CuAl2-type Fe2B was studied in TM, where its net magnetic moment μ equals 1.3 μB per atom. In experiments on it, the saturation moment per atom is 1.27 μB (0 K, absolute saturation).
Al2SSe2 (Imm2) was studied in TASK, where its conduction-band effective mass equals 0.38 m₀.
Within PET-OMAD-S (machine-learned potential), Y3Ag2 (Cmmm) is found to have a lowest zone-center optical phonon frequency (negative if imaginary) of 58.67 cm-1.
Within r²SCAN, TaRuP (F-43m) is found to have a conduction-band effective mass of 0.30 m₀.
CoSi (Immm) was studied in r²SCAN (remark: without LO-TO splitting), where its top zone-centre optical mode equals 533 cm-1. As measured, CoSi (P213) has a highest zone-centre phonon of 420 cm⁻¹ (single crystal, infrared reflectivity).
Ni4AgIn (Cmmm) was studied in GGA-PBEsol, where its bulk elastic modulus equals 171 GPa.
BaSr3Mg2P4 (Cm) was studied in r²SCAN (remark: without LO-TO splitting), where its top zone-centre optical mode equals 317 cm-1.
Ti2TaMoC4 (P2/m) was studied in WC, where its DOS within ~0.2 eV of E_F equals 0.362 states/eV per atom.
Within HSEsol, In8P7As (P3m1) is found to have a calculated direct band gap of 1.036 eV.
BaPtIrGe2 (I-4m2) was studied in HSE03+SOC, where its calculated band gap equals 0.0 eV.
Within LDA, Co3In2Ge (Cmmm) is found to have a calculated band gap of 0.0 eV.
SnCd5Se5Te (P3m1) was studied in r²SCAN, where its theoretical density equals 6.803 g/cc, its average distance from each atom to its closest neighbor equals 2.879 Å, its a-axis length equals 4.110 Å, its c-axis length equals 20.08 Å and its average first-shell bond length around the Cd site equals 2.884 Å.
Within r2SCAN+rVV10, PdGe2 (Pnnm) is found to have a DOS within ~0.2 eV of E_F of 0.322 states/eV per atom.
Within GGA-PBEsol, NaYAs2O7 (C2) (uniaxial strain ∥ [100]: -2%) is found to have a V/N of 14 A^3/atom.
In3P2As (P3m1) was studied in GGA-PBEsol, where its theoretical density equals 5.060 g/cc, its average distance from each atom to its closest neighbor equals 2.560 Å, its a-axis length equals 4.207 Å, its c-axis length equals 10.31 Å and its In-site bond length averaged over the 4 nearest neighbours equals 2.577 Å.
Within PET-OMAD-S (machine-learned potential), CuAu-ordered CuAlSe2 is found to have a direction-averaged lattice contribution to the thermal conductivity at room temperature of 7.150 W m-1 K-1, a 300 K lattice thermal conductivity (LTC) transverse to the c axis of 7.926 W m-1 K-1, a c-axis component of the lattice thermal conductivity tensor at room temperature of 5.598 W m-1 K-1 and a direction-averaged lattice contribution to the thermal conductivity at room temperature with every element isotopically pure of 7.260 W m-1 K-1.